Computed values

At the r2SCAN level, orthorhombic PtMgH4 (space group Immm) shows a calculated band gap Eg of 0.00 eV.

According to optB88-vdW, SnTe (space group Cmcm) (remark: without LO-TO splitting) has a top zone-centre optical mode of 181 1/cm.

At the TM level, hexagonal CuSrAs (space group P63/mmc) shows a ΔHf of -0.80 eV atom⁻¹.

At the r2SCAN+D3(BJ) level, trigonal La2Cs2SSe3 (space group P3m1) (ε_biax = +1.5% in the (0001) plane) shows an ε(0) of 11.9.

At the LDA level, cubic BAs (space group F-43m) (+3% uniaxial strain along [001], other dimensions held) shows a strain-induced change in total energy of 10.29 meV atom⁻¹ and a uniaxial stress σ (positive in tension) of 8.404 GPa.

At the LDA level, hexagonal Al2Cu3La (space group P6/mmm) shows a calculated band gap Eg of 0.00 eV.

According to r2SCAN+rVV10, Pt2S3Se (space group Pm) (remark: without LO-TO splitting) has a top zone-centre optical mode of 344 1/cm.

According to AM05, trigonal Cu2GeTe3 (space group P31m) has an electronic density of states near the Fermi level (within about 0.4 eV) of 0.470 states/eV per atom.

At the PET-OMat-S (machine-learned potential) level, tetragonal Ir7Ag (space group P4/mmm) (-1.5% (110) biaxial strain, out-of-plane dimension fixed) shows a strain-induced change in total energy of 13.10 meV atom⁻¹ and a mean in-plane stress (negative in compression) of -9.852 GPa.

According to vdW-DF3-opt2, tetragonal SnCuMg2 (space group P4/mmm) has a calculated band gap Eg of 0.00 eV.

According to PBEsol, monoclinic TaTiVC3 (space group C2) (remark: doubtful: it relaxed to a cell whose proportions differ from the given one's by over 8%) has a mean atomic volume of 9.9 Å³/atom.

According to AM05, TlRbBi2S4 (space group C2) has an electron band mass of 0.40 m_0.

According to PBEsol, delafossite AgInO2 (space group R-3m) (+1.2% uniaxial strain along [1-100]) has a calculated lowest direct bandgap of 0.998 eV. Experimentally, unstrained AgInO2 (3-layer polytype, R-3m) has a smallest direct gap of 3.0 eV (powder, diffuse reflectance).

At the r2SCAN level, MgAg2Cu (space group I4/mmm) (-1.2% biaxial strain in the (110) plane) shows a lowest zone-center optical phonon frequency (negative if imaginary) of 92.57 1/cm.

At the r2SCAN level, trigonal PdZrTe4 (space group P-3m1) (remark: doubtful) shows a basal-plane ρe-ph at 300 K of 64.49 μΩ cm, a c-axis ρe-ph at 300 K of 67.04 μΩ cm, a λep of 0.211 and an electronic mean free path ℓ at 300 K of 11.05 nm.

According to PBEsol, Sc3InAlN5 (space group Imm2) has a ΔHf of -1.39 eV atom⁻¹.